First-principles data

Compound & Symmetry & Case & experiment & Method & Volume [Å^3/atom] \\
\hline
Sr$_{2}$YBiSe$_{5}$ & C2/m & - & - & r2SCAN+rVV10 & 30.9 \\
SrTiO & P$\bar{1}$ & - & - & DFT-r2SCAN & 17.4 \\
InGa3Se6 & Pc & - & - & r2SCAN+rVV10 & 25.6 \\
Au$_{2}$HfO$_{5}$ & Pmn2$_{1}$ & - & - & DFT-r2SCAN & 12.7 \\
ErMg$_{2}$ScO$_{5}$ & P$\bar{1}$ & spin polarisation off & - & r2SCAN+U & 10.8 \\
Bi$_{3}$SbTe$_{4}$Se$_{2}$ & R$\bar{3}$m & - & - & r2SCAN+rVV10 & 32.5 \\
Tl$_{3}$Co(OH)$_{12}$ & R$\bar{3}$ & - & - & r2SCAN+rVV10 & 8.9 \\
Sr$_{5}$GeP$_{2}$ & Pnma & - & - & DFT-r2SCAN & 31.7 \\
ZnGa$_{2}$SiN$_{4}$ & P3m1 & - & - & DFT-r2SCAN & 11.1 \\
NdFeTe$_{3}$ & Pmc2$_{1}$ & - & - & r2SCAN+rVV10 & 28.7 \\
NbNiB & Pnma & - & NbNiB (Cmcm): volume 11.41 Å³/atom (diffraction) & DFT-r2SCAN & 10.9 \\
NiO & Cmcm & - & NiO (Fm-3m): volume 9.12 Å³/atom (diffraction) & r2SCAN+U & 10.6 \\
ZnTi$_{2}$GeS$_{6}$ & Imma & - & - & DFT-r2SCAN & 19.6 \\
Ga4O3 & P1 & - & - & DFT-r2SCAN & 14.9 \\
VGa & P4/mmm & spin polarisation off & - & DFT-r2SCAN & 13.7 \\
CrP$_{2}$N$_{4}$ & P2/c & - & - & r2SCAN+rVV10 & 14.9 \\